## indium tin antimonide (InSnSb) [P3m1]
HSEsol+SOC results
bulk modulus: 42 GPa

## Cs$_{2}$ZnCl$_{2}$Br$_{2}$ [I4/mmm]
WC results
bulk modulus: 17 GPa

## GeSi$_{4}$ [C2/m]
DFT (PBEsol) results
bulk modulus: 89 GPa

## InAl$_{4}$SbP$_{4}$ [Cm]
DFT (PBEsol) results
bulk modulus: 75 GPa

## Mg$_{3}$ZnS$_{2}$Te$_{2}$ [C2]
DFT (PBEsol) results
bulk modulus: 49 GPa

## Fe$_{3}$InSn$_{2}$ intermetallic [P6/mmm]
MACE-MPA-0 (machine-learned potential) results
remark: not the ground state
bulk modulus: 92 GPa

## PtPdCo3Ni [R3m]
DFT (PBEsol) results
bulk modulus: 230 GPa

## Rb$_{3}$Sc$_{3}$TeSe$_{5}$ [Cm]
DFT (PBEsol) results
bulk modulus: 41 GPa

## lanthanum yttrium vanadium oxide (LaYV$_{2}$O$_{8}$) [I$\bar{4}$m2]
hybrid DFT (HSE06) results
bulk modulus: 123 GPa

## PtRh$_{2}$Cu intermetallic [Cmmm]
DFT (PBEsol) results
bulk modulus: 258 GPa

## Hf$_{2}$WPt intermetallic [Fm$\bar{3}$m]
DFT (PBEsol) results
bulk modulus: 200 GPa

## Ni5GeSi [P4/mmm]
PET-OMat-S (machine-learned potential) results
bulk modulus: 184 GPa

## magnesium yttrium nitride (MgY$_{3}$N) [Pm$\bar{3}$m]
optB86b-vdW results
bulk modulus: 76 GPa

## zirconium niobium vanadium nitride (Zr$_{2}$NbVN$_{4}$) [P3m1]
DFT (PBEsol) results
bulk modulus: 291 GPa

## francium copper oxide (FrCuO$_{2}$) [Cmcm]
DFT (PBEsol) results
bulk modulus: 33 GPa

## PtRhCu$_{6}$ intermetallic [P4/mmm]
DFT (PBEsol) results
bulk modulus: 197 GPa

## YZr$_{2}$Ni$_{2}$ intermetallic [I4/mmm]
MACE-MPA-0 (machine-learned potential) results
remark: doubtful: it relaxed to a cell whose proportions differ from the given one's by over 8%
bulk modulus: 92 GPa

## zinc thorium bromide (ZnThBr$_{6}$) [C2/m]
PET-MAD-S 1.6+D3(BJ) (machine-learned potential) results
bulk modulus: 16 GPa

## strontium lanthanum hafnium oxide (SrLa$_{2}$HfO$_{6}$) [R3]
DFT (PBEsol) results
bulk modulus: 111 GPa

## strontium hafnium selenide (Sr$_{2}$HfSe$_{4}$) [I4/mmm]
MACE-MPA-0 (machine-learned potential) results
bulk modulus: 53 GPa

## HfZrMoRh intermetallic [F$\bar{4}$3m]
PET-OMat-S (machine-learned potential) results
bulk modulus: 166 GPa

## Cu$_{2}$HgTiSe$_{2}$Te$_{2}$ [Fmm2]
DFT (PBEsol) results
bulk modulus: 61 GPa

## ilmenite MgTiO$_{3}$
DFT (PBEsol) results
bulk modulus: 175 GPa
measured: bulk modulus = 161 GPa (single crystal, high-pressure single-crystal X-ray diffraction)

## FrNa2TaO4 [I-42m]
DFT (PBEsol) results
bulk modulus: 40 GPa

## InAl$_{2}$NP$_{2}$ [Imm2]
PET-OMat-S (machine-learned potential) results
bulk modulus: 91 GPa

## CaRhGa intermetallic [P4/nmm]
DFT (PBEsol) results
bulk modulus: 57 GPa

## AuAsTe [Cm]
HSE06+D3(BJ) results
bulk modulus: 56 GPa

## magnesium aluminum selenide (MgAl$_{2}$Se$_{4}$) [I$\bar{4}$]
PET-MAD-S 1.6 (machine-learned potential) results
bulk modulus: 38 GPa

## strontium iridium fluoride (SrIrF$_{6}$) [R$\bar{3}$]
DFT (PBEsol) results
bulk modulus: 4 GPa

## Sr2ZrAlO6 [Fm-3m]
DFT (r2SCAN) results
bulk modulus: 166 GPa

## magnesium lanthanum indium nitride (MgLa$_{2}$InN) [P4/mmm]
PET-OMat-S (machine-learned potential) results
bulk modulus: 64 GPa

## titanium molybdenum silicide (TiMo$_{3}$Si$_{2}$) [Fmm2]
PET-MAD-S 1.6 (machine-learned potential) results
bulk modulus: 188 GPa